Simulation summary

Crystal; Space group; Case; Method; Remark; Result; experimental value
ZnCdTi2O6; R3; -; PBEsol; doubtful; hole effective mass (harmonic mean over directions) 1.769 m_0; -
SnSiC2; P3m1, no. 156; -; HSE06@PBE; -; "calculated largest gap near EF 1.875 eV; calculated HOMO-LUMO gap 1.875 eV"; -
WMo intermetallic; Cmmm, no. 65; (010) surface, 9.0 Å film; PBE; -; "average nearest-neighbor distance 2.677 Å; slab thickness between the outermost nuclei 6.613 Å; minimum atomic pair distance r_min 2.656 Å"; -
PdPtS2 (palladium platinum sulfide); Pmm2, no. 25; substitutional Sb on the Pt site (site 2 of 2), 1 in 8; PBE; doubtful: it includes the strain energy of another functional's geometry; substitution energy 0.52 eV; -
Ta2PdN3Br3; Cm, no. 8; freestanding sheet, 1 layer; PBE0@PBE; doubtful; ionization potential 7.16 eV; -
Mg2CdZnO4 (magnesium cadmium zinc oxide); Pmm2, no. 25; -; PBEsol; -; cell volume per atom 10.4 Å³/atom; -
hafnium diselenide (HfSe2); -; neutral missing Se atom in a sheet, 36-atom cell; PBEsol; -; "height difference Δz between the highest and lowest atoms 3.367 Å; mean outward relaxation of the nearest neighbours around the defect 0.387 Å; largest host-atom relaxation distance 0.387 Å"; -
HfTiN2 (hafnium titanium nitride); P2/m, no. 10; -; PBEsol; -; "cell length a 5.340 Å; lattice constant b 3.094 Å; unit-cell parameter c 7.559 Å; ρ 10.15 g cm⁻³; average nearest-neighbor distance 2.146 Å; β (conventional cell) 90.22 degrees"; -
In2AlSb3 (indium aluminum antimonide); I-4m2, no. 119; (100) surface, 9.2 Å film; PBE; -; "average nearest-neighbor distance 2.779 Å; slab thickness between the outermost nuclei 7.550 Å; minimum atomic pair distance r_min 2.678 Å"; -
HfZr2TiO8 (hafnium zirconium titanium oxide); I-4, no. 82; neutral missing O atom (3-fold site), 24-atom cell; r2SCAN; -; "mean outward relaxation of the nearest neighbours around the defect -0.026 Å; largest host-atom relaxation distance 0.215 Å"; -
GaAlSb2 (gallium aluminum antimonide); P3m1, no. 156; (11-20) surface, 8.8 Å film; PBE0@PBE; -; ionization potential 5.53 eV; -
Au2ZnSiO4; P-3m1; neutral O vacancy (3-fold site), 32-atom cell, from the pure elements; PBE; -; energy of formation 6.13 eV; -
orthorhombic Ba2SiO4; Pnma; -; PBEsol; -; "cell length a 7.501 Å; lattice constant b 5.778 Å; unit-cell parameter c 10.24 Å"; a = 7.513, b = 5.772, c = 10.225 Å (diffraction, on the paper's own axes)
Zr2GeSiO8; I-4; neutral Zr vacancy (site 2 of 2), 24-atom cell; PBE; -; "net magnetic moment of the simulation cell (spin only) 1.999 μ_B; maximum atom-resolved spin moment 0.747 μ_B"; -
Fe3Co; Cmmm; (010) surface, 4.0 Å film; PET-OMat-S (machine-learned potential); -; surface energy γ 2.43 J m⁻²; -
Si3C2Ge; Pmm2, no. 25; neutral missing C atom (site 1 of 3), 24-atom cell; PBE; -; D(E) averaged from about 0.4 eV below to about 0.4 eV above EF 0.178 states/eV per atom; -
MgZn4O5 (magnesium zinc oxide); I-4, no. 82; -; r2SCAN; -; average electron effective mass 0.24 m_0; -
NbWSe4 (niobium tungsten selenide); P-6m2, no. 187; -; PBEsol; -; D(E) averaged from about 0.4 eV below to about 0.4 eV above EF 0.401 states/eV per atom; -
aluminium phosphate (AlPO4); I-4, no. 82; (100) surface, 10.1 Å film; PBEsol; -; electron affinity 4.50 eV; -
EuGe2-type calcium disilicide; P-3m1, no. 164; (11-20) surface, 5.8 Å film; PBE; -; D(E) averaged from about 0.2 eV below to about 0.2 eV above EF 0.503 states/eV per atom; -
gamma-triphosphorus pentanitride; -; -; r2SCAN; -; calculated band gap Eg 3.24 eV; P3N5 (amorphous): optical gap 5.1 eV (film, approximate value)
GaAl2 intermetallic; I4/mmm, no. 139; (001) surface, 11.7 Å film; PBE+D2; -; calculated band gap Eg 0.00 eV; -
InAlTe3 (indium aluminum telluride); Cm, no. 8; freestanding sheet, 2 layers; PBEsol+D3; -; vacuum work function 4.88 eV; -
ZrSiO4; I41/amd; (110) surface, 9.4 Å film; PBE; -; surface energy γ 1.10 J m⁻²; -